formula	space group	case	experiment	functional	remark	result
VPtS2Se2	P2/m	-	-	r²SCAN+rVV10	-	magnetic moment 0.21 μB/atom
RuIrSi4	R-3m	-	-	DFT-PBE	-	volume 15.4 Å³/atom
Hf2Ti5N7	C2/m, no. 12	C2/m order with 48% unlike pairs	-	WC	doubtful: it includes the strain energy of another functional's geometry	formation energy -1.91 eV/atom
wurtzite gallium mononitride	-	-1% biaxial strain in the (0001) plane	unstrained GaN (P63mc): a = 3.18, c = 5.16 Å; unstrained GaN (hexagonal, P63mc): density 6.1 g/cm³ (293 K)	DFT-PBEsol	-	lattice constant a 3.150 Å; lattice constant c 5.208 Å; density 6.215 g/cm³; mean distance to the nearest neighbour 1.933 Å; shortest distance from Ga to its first shell of neighbours 1.933 Å; longest distance from Ga to its first shell of neighbours 1.948 Å
Hg4SeTe3	P-4m2	-	-	MACE-MPA-0 (machine-learned potential)	-	lowest optical phonon at the zone centre (negative if imaginary) 21.62 cm⁻¹
Mo3MnC3	Cmcm	-	-	DFT-PBE	-	lattice constant a 2.854 Å; lattice constant b 9.699 Å; lattice constant c 10.61 Å
VW2N3	P-6m2, no. 187	-	-	SevenNet-0 (machine-learned potential)	-	shear modulus (Hill average) 91.63 GPa; Young's modulus (Hill average) 251.2 GPa; elastic constant C11 444.4 GPa; elastic constant C12 264.0 GPa; elastic constant C13 198.3 GPa; elastic constant C33 755.6 GPa
MgCu2-type CaAl2	-	-	volume 21.49 Å³/atom (diffraction)	RPBE	-	volume 22.1 Å³/atom
Li2HgGeO4	C2221	+1.5% uniaxial strain along [010]	-	HSE06@PBE	-	calculated smallest direct gap 2.982 eV
AgNiNbO4	P4322	-	-	DFT-r2SCAN	-	largest spin moment on one atom 1.690 μB
Ni5AuZn6	Pmmm	+2% biaxial strain in the (100) plane	-	DFT (LDA)	-	density of states within about 0.4 eV of the Fermi level 0.383 states/eV per atom; energy relative to the unstrained cell 3.245 meV/atom; mean in-plane stress, positive in tension 1.719 GPa
rhombohedral silver bismuth diselenide	R-3m, no. 166	+3.6% uniaxial strain along [11-20]	-	DFT (LDA)	without LO-TO splitting	highest zone-center phonon 159 cm-1
CsRbFCl	P4mm, no. 99	-	-	SevenNet-l3i5 (machine-learned potential)	-	elastic constant C44 1.01 GPa; Poisson's ratio (Hill average) 0.358; longitudinal speed of sound in a polycrystal 2.337 km/s; transverse speed of sound in a polycrystal 1.098 km/s; elastic Debye temperature 111.8 K
Ca5Ga2As6	Pbam, no. 55	-1.2% biaxial strain in the (100) plane	-	DFT-r2SCAN	-	energy relative to the unstrained cell 3.079 meV/atom; mean in-plane stress, positive in tension -1.665 GPa
LaLuAl2O6	R32, no. 155	-	-	DFT-PBEsol	-	electron effective mass 1.70 m_e
In6Ga2Te7S	Amm2, no. 38	+1% uniaxial strain along [100]	-	DFT-PBEsol	-	volume 29.4 Å³/atom